Nb2InC MAX phase [P63/mmc], (10-12) surface / DFT-r2SCAN / work function: 3.62 eV
linzhiite (FeSi2), (101) surface plane / DFT-r2SCAN / work function: 4.59 eV [measured: FeSi2 (Cmce): work function 4.7 eV (film, ultraviolet photoelectron spectroscopy)]